Computed values

PbAl2SnO6 (space group Amm2) | SevenNet-l3i5 (machine-learned potential) | volume per atom 11.7 A^3/atom
SnSe2 (space group Fdd2) | MACE-MPA-0 (machine-learned potential) | volume per atom 32.3 A^3/atom; vs experiment: SnSe2 (P-3m1): volume 25.64 Å³/atom (diffraction)
InAl3P3Sb (space group R3m) | r²SCAN+D4+SOC | volume per atom 23.6 A^3/atom
anticotunnite Li2O, -0.8% uniaxial strain along [100] | LDA | volume per atom 7.4 A^3/atom; vs experiment: unstrained Li2O (Fm-3m): volume 8.18 Å³/atom (diffraction)
PtTeBr2 (space group P21/m) | rVV10 | volume per atom 29.3 A^3/atom
Mg3SSe2 (space group Immm), at 10 GPa | PBEsol | volume per atom 17.2 A^3/atom
Sr4AuGa (space group P4/mmm) | r2SCAN | volume per atom 36.9 A^3/atom
ordered Hg0.25Zn0.75S (space group Cm), at 0.5 GPa | LDA | volume per atom 20.2 A^3/atom
InAl2Sb3 (space group Imm2) | r2SCAN | volume per atom 31.2 A^3/atom
Sb2SnSe5 (space group P1), -0.8% biaxial strain in the (001) plane | rVV10 | volume per atom 33.0 A^3/atom
K2NiF4-type Ca2SiO4 | PET-OMat-S (machine-learned potential) | volume per atom 10.9 A^3/atom; vs experiment: Ca2SiO4 (P21/c): volume 12.38 Å³/atom (diffraction)
Zn3V2O8 (space group P-1), at 10 GPa | Hartree-Fock | volume per atom 11.5 A^3/atom